| Compound | Space group | System | Theory | Remark | Result | expt. |
|---|---|---|---|---|---|---|
| orthorhombic NaLiTa2O6 | Pmm2 | - | SevenNet-0+D3(BJ) (machine-learned potential) | - | lowest zone-center optical phonon frequency (negative if imaginary) 69.38 1/cm | - |
| GeWO5 | I4mm | - | PET-OMat-S (machine-learned potential) | - | cell volume per atom 17 A^3/atom | - |
| Mo2SSe3 | - | sheet, +0.75% biaxial strain in its plane | PBE0@PBE | doubtful | ionization potential 6.2 eV | - |
| orthorhombic Zn5S3SeTe | Imm2 | - | PET-OMat-S+D3(BJ) (machine-learned potential) | - | cell volume per atom 22 A^3/atom | - |
| monoclinic Li3SbNi2O6 | C2/c | - | PET-OMat-S (machine-learned potential) | - | cell volume per atom 10 A^3/atom | Li3SbNi2O6 (C2/m): volume = 9.40 Å³/atom (298 K, diffraction) |
| CuAu-ordered GaAlN2 | - | uniaxially strained by -1.5% along [001] | DFT (PBE) | - | lowest zone-center optical phonon frequency (negative if imaginary) 253.3 1/cm; mean clamped-ion dielectric constant 5.215; polarization-averaged long-wavelength refractive index 2.284; linear birefringence (e-ray index minus o-ray index) -0.009 | Al0.5Ga0.5N (alloy, P63mc): electronic permittivity = 4.4 (film, in the basal plane, infrared ellipsometry) |
| GaSbP2 | P3m1 | on the lattice of GaAlP2 | DFT (PBEsol) | - | electronic density of states near the Fermi level (within about 0.2 eV) 0.426 states/eV per atom | - |
| rhombohedral GaAl3O6 | R3 | (0001) biaxial strain, ε = -0.75% | DFT-LDA | - | elastic strain energy 1.710 meV atom⁻¹; average in-plane normal stress (+ tensile, − compressive) -4.367 GPa | - |
| hexagonal ScNbN2Cl2 | P-6m2 | - | rev-vdW-DF2 | - | incompressibility 57 GPa | - |
| tetragonal NiAgCo2 | P4mm | - | DFT (PBE) | - | calculated energy band gap 0.0 eV | - |
| monoclinic MgZn4O5 | C2/m | (001) biaxial strain, ε = -1% | DFT (PBEsol) | doubtful | direction-averaged hole mass mh (harmonic mean) 0.865 m0 | - |
| trigonal Cd2ZnS2Se | P3m1 | uniaxially strained by +3.6% along [11-20] | DFT (PBE) | doubtful | mean clamped-ion dielectric constant 6.776; polarization-averaged long-wavelength refractive index 2.603 | - |
| rhombohedral InGaAsSb | R3m | (0001) biaxial strain, ε = -1.5% | DFT-LDA | - | cell volume per atom 27 A^3/atom | - |
| NiO | - | sheet | DFT (PBE) | - | E_vac − EF 4.9 eV | - |
| SnGeSSe | R3m | - | PET-OMAD-S (machine-learned potential) | - | cell volume per atom 23 A^3/atom | - |
| SnGeSb4S8 | C2/m | - | HSE06@PBE | - | calculated minimum direct energy gap 0.782 eV | - |